Computed values

Formula, Symmetry, System, Functional, Remark, Result, lab value
Co5Ru2, R-3m, "(0001) surface, t_film = 14.2 Å", AM05, -, magnetic moment per atom 1.1 μB per atom, -
Al2Cu3Ti, P63/mmc, "(10-10) surface, t_film = 7.1 Å", DFT (r2SCAN), -, average DOS within approximately ±0.2 eV of the Fermi level 0.623 states/eV per atom, -
ScRuSi, P-62m, "Bi substituting for Si (9-fold site), 1 in 9", DFT (r2SCAN), -, average DOS within approximately ±0.4 eV of the Fermi level 0.315 states/eV per atom, -
SrGeF6, Fm-3m, "(110) surface, t_film = 8.9 Å", HISS, -, conduction band minimum below the vacuum level 2.4 eV, -
Pb4SSe2Te, R3m, "(11-20) surface, t_film = 10.8 Å", optPBE-vdW, -, computed E_gap 0.8 eV, -
PtPdZn4, C2/m, "(100) surface, 16.2 Å film", DFT (r2SCAN), -, computed E_gap 0.0 eV, -
Fe2Te, P-3m1, -, DFT (LDA), -, formation energy 0.0 eV atom⁻¹, -
CuNi, I41/amd, -, DFT (PBEsol), -, formation energy 0.0 eV atom⁻¹, -
Al2Ga2Mn3, -, "film, in (100) orientation,, thickness: approx. 8 Å, indexing: ordered cell, substitution: Tl for outermost Al", DFT (PBEsol), -, work function 4.3 eV, -
Sr3AsBi, Pmmn, "(100) surface, t_film = 9.6 Å", PET-MAD-S 1.6 (machine-learned potential), -, E_surf 0.7 J/m², -
Al3Ga2RuSc3, P-62m, -, PET-MAD-S 1.6 (machine-learned potential), -, C44 77.12 GPa; VRH Poisson's ratio 0.219; v_L (polycrystal) 6.065 km s⁻¹; polycrystalline transverse sound velocity 3.638 km s⁻¹; elastic Debye temperature θ_D 461.9 K, -
Sn4AuPd2, C2/m, -, hybrid DFT (HSE06), -, average DOS within approximately ±0.4 eV of the Fermi level 0.315 states/eV per atom, -
ordered Sn0.25Ge0.375Si0.375, Amm2, "lead on the tin site, sublattice concentration 1/8", r2SCANh, -, computed largest energy gap near the Fermi level 0.383 eV; computed energy gap between occupied and unoccupied states 0.383 eV, -
RuSn2, I4/mcm, -, MS-B86bl, -, average DOS within approximately ±0.2 eV of the Fermi level 0.656 states/eV per atom, -
Sn2Zn2Sr3, Immm, "neutral tin self-interstitial, 35 atoms per supercell", HSEsol, -, average DOS within approximately ±0.4 eV of the Fermi level 0.349 states/eV per atom, -
NaCsTe, P4/nmm, -, hybrid DFT (HSE06), -, computed smallest direct gap 2.889 eV, -
Tl2MgSiTe4, I-42m, "neutral silicon vacancy, 32-atom supercell, referenced to the pure elements", TM, doubtful: it includes the strain energy of another functional's geometry, E_f 2.4 eV, -
SnCdAsSb, R3m, "zinc on the cadmium site, sublattice concentration 1/7", DFT (LDA), doubtful: it includes the strain energy of another functional's geometry, energy of substitution -0.1 eV, -
IrFr3F6, Fm-3m, "neutral francium vacancy (12-fold site), 40-atom supercell, referenced to the pure elements", DFT (PBEsol), -, E_f 2.2 eV, -
Hf3La2O9, I23, "neutral hafnium vacancy, 28 atoms per supercell", TASK, -, net μ_spin per cell 4.001 μB; largest on-site spin moment 0.779 μB, -
AlMn4C2As, P-6m2, "(11-20) surface, t_film = 4.4 Å", hybrid DFT (HSE06), doubtful: it includes the strain energy of another functional's geometry, E_surf 1.4 J/m², -
VCa5O6, C2/m, "nitrogen on the oxygen site (site 1 of 2), sublattice concentration 1/24", DFT (PBEsol), not the ground state, energy of substitution 3.4 eV, -
CrVGe2O8, Imm2, -, hybrid DFT (HSE06), -, formation energy -1.9 eV atom⁻¹, -
ZnCd2PbSe4, Cm, "lithium on the zinc site, sublattice concentration 1/4", HISS, "doubtful: the k-mesh, or the interpolation on it, may be too coarse", computed largest energy gap near the Fermi level 0.973 eV, -
PtPd3Co8Ni4, P3m1, -, PET-OMat-S (machine-learned potential), -, formation energy 0.0 eV atom⁻¹, -
Ti2Co, I4/mcm, "neutral Ti-on-Co antisite, 24-atom cell, Co-rich", MACE-MPA-0 (machine-learned potential), -, E_f 2.2 eV, -
clinopyroxene MnGeO3, -, -, hybrid DFT (HSE06), not the ground state, largest on-site spin moment 4.437 μB, "ordered moment = 4.29 μB (for Mn, 4 K, neutron powder diffraction)"
Ga3In5Se4S4, P1, "neutral selenium vacancy (site 4 of 4), 32-atom supercell, referenced to the pure elements", OFR2, doubtful: it includes the strain energy of another functional's geometry, E_f 2.1 eV, -
Heusler AlCo2Nb, -, "tin on the niobium site, sublattice concentration 1/8", PBEsol+DMFT, -, largest long-lived d-shell local moment in the paramagnetic state 0.603 μB; maximum equal-time d-shell moment 1.708 μB, -
Bi2CaO6, P-31m, "neutral oxygen vacancy, 27-atom supercell, referenced to the pure elements", MS-B86bl, doubtful: it includes the strain energy of another functional's geometry, E_f 1.4 eV, -
AsP5, Cm, "2D sheet, 2-layer stack", sX-LDA, -, computed E_gap 1.0 eV, -
TaNbW2Se8, P3m1, "Mo substituting for W (site 2 of 2), 1 in 8", optPBE-vdW, doubtful: it includes the strain energy of another functional's geometry, energy of substitution -0.4 eV, -